First-principles data

r²SCAN predicts that Zr4Co7Sn4 in I-42m has a formation enthalpy of -0.39 eV atom⁻¹.

r2SCAN+rVV10 predicts that Sr2CdF6 in I4/mmm has a formation enthalpy of -3.68 eV atom⁻¹.

r2SCAN+U gives the (010) surface of CuMg8Ni15O24 in Cm a surface energy γ of 1.06 J m-2.

r²SCAN predicts that CeZr2C2N in P4/nmm has a bulk modulus B of 183 GPa.

r²SCAN predicts that vanadium monoselenide in P6_3/mmc (non-spin-polarized) has a density ρ of 6.93 g/cm^3, an E_coh of 4.16 eV atom⁻¹ and a density of states at the Fermi level of 0.925 per eV per atom.

r²SCAN gives BiSc3Ge6Te12 in P-1 a shear modulus of elasticity of 24 GPa and a Young's modulus E of 57 GPa.

a calculation of effective masses (r2SCAN on HSE06's structure, without spin-orbit coupling) gives boron nitride in P6_3/mmc an electron DOS mass of 0.65 m_0, a hole DOS mass of 6.13 m_0, a mean hole effective mass mh* of 1.17 m_0, a minimum energy separation to the next conduction band for states near the CBM of 3.46 eV, a smallest principal value of the conduction-band effective mass tensor of 0.35 m_0 and a maximum directional electron effective mass of 0.89 m_0.

r2SCAN+rVV10 predicts that Ta2Co2AlSb in I-42d has an atomic volume of 16.3 Å^3/atom.

r2SCAN+U gives DyFeO3 in Pnma a formation enthalpy of -2.90 eV atom⁻¹. In the lab, it shows a formation enthalpy of -1379 kJ/mol (compiled experimental thermochemistry).

r²SCAN gives a (100)-oriented surface of Ba16TiOsW6O40 in Cm a surface energy γ of 0.63 J m-2.

HSE gives KGaP2 in P2_12_12_1 an atomic volume of 25.2 Å^3/atom.

r2SCAN+rVV10 gives Ta8Se7S7 in R3 a formation enthalpy of -1.07 eV atom⁻¹.

the study of a defect (r2SCAN, against HSE06's band edges, with one trapped carrier's self-interaction removed) predicts that interstitial H in Mg2Sc2O5 in Pbam has a defect formation energy E_f (EF at midgap, most favorable chemical potentials) of -0.10 eV.

r²SCAN predicts that TiNi8Zn3 in Pmma has a density ρ of 8.68 g/cm^3, an E_coh of 4.09 eV atom⁻¹ and a density of states at the Fermi level of 0.556 per eV per atom.

HSE gives SrCaAgIO6 in P21 a calculated lowest direct bandgap of 2.85 eV, a calculated band gap in the presence of spin-orbit coupling of 2.83 eV, a density ρ of 5.45 g/cm^3 and an energy relative to the most stable decomposition products of 0 meV atom⁻¹.

HSE gives W3Se2S4 in Cm a calculated lowest direct bandgap of 1.95 eV.

DD-r2SCANH with spin-orbit coupling predicts that Ta2O5 in I-4 has an excess of the smallest direct bandgap over the fundamental bandgap at the DD-r2SCANH level of 0.06 eV.

r2SCAN+U predicts that CuMg12Ni4ScO18 in P4/nmm has an atomic volume of 9.5 Å^3/atom.

HSE predicts that Lu6Ge4O17 in P2/c has a calculated bandgap energy of 5.38 eV.

GGA-PBEsol predicts that YFe2Si3 in P-3m1 has a density ρ of 5.58 g/cm^3, an energy relative to the most stable decomposition products of 78 meV atom⁻¹ and a density of states at the Fermi level of 0.50 per eV per atom.

r²SCAN predicts that a (011)-oriented surface of Sr2Ag5Sn3 in Ibam has a workfunction of 3.70 eV.

r²SCAN predicts that a (110)-oriented surface of PZT 40/60 in Pmm2 has a surface energy γ of 0.96 J m-2.

r²SCAN gives a (01-2)-oriented surface of Zn4Ti3Ge3O16 in P-1 a surface energy γ of 0.98 J m-2.

r2SCAN+rVV10 gives K2Zn2Ga7P9 in Imm2 a formation enthalpy of -0.48 eV atom⁻¹.

r2SCAN+U, at the ground state's structure gives SrLaMgPN4 in I-4 an estimated depth of the Ce³⁺ 5d level below the conduction band edge of 0.24 eV.

HSE gives ScInO3 in R3c an atomic volume of 12.2 Å^3/atom.

learned potential, on a structure that it relaxed and DFT didn't gives the (001) surface of Ta2Au6Al in C2/m a ML-potential ΔE_ads(CO) on the ML-relaxed, not DFT-relaxed, structure of -1.30 eV.

r2SCAN+rVV10 gives a (310)-oriented surface of LiLa3SnTe3 in Pm-3m a surface energy γ of 0.72 J m-2.

r2SCAN, with faces that a learned potential relaxed and DFT didn't predicts that SrNiO3 in Pnma has an E_f (5 nm NP, from slabs relaxed by MLIP, not DFT) of -1.840 eV atom⁻¹.

r2SCAN+rVV10 predicts that KMg4Te4I in P2_13 has a formation enthalpy of -1.08 eV atom⁻¹.

r²SCAN predicts that Ag7MnV7SiF48 in C2/m (remark: the magnetic order is undecided) has a maximum on-site magnetic moment of 4.05 μB, a volume magnetization μ0M of 0.06 T and an energy advantage of parallel spin alignment over the best alternative arrangement of 0.0 meV per magnetic atom.

r2SCAN+rVV10 gives the (20-1) surface of brannerite-type MgV2O6 in C2/m a surface energy γ of 1.07 J m-2.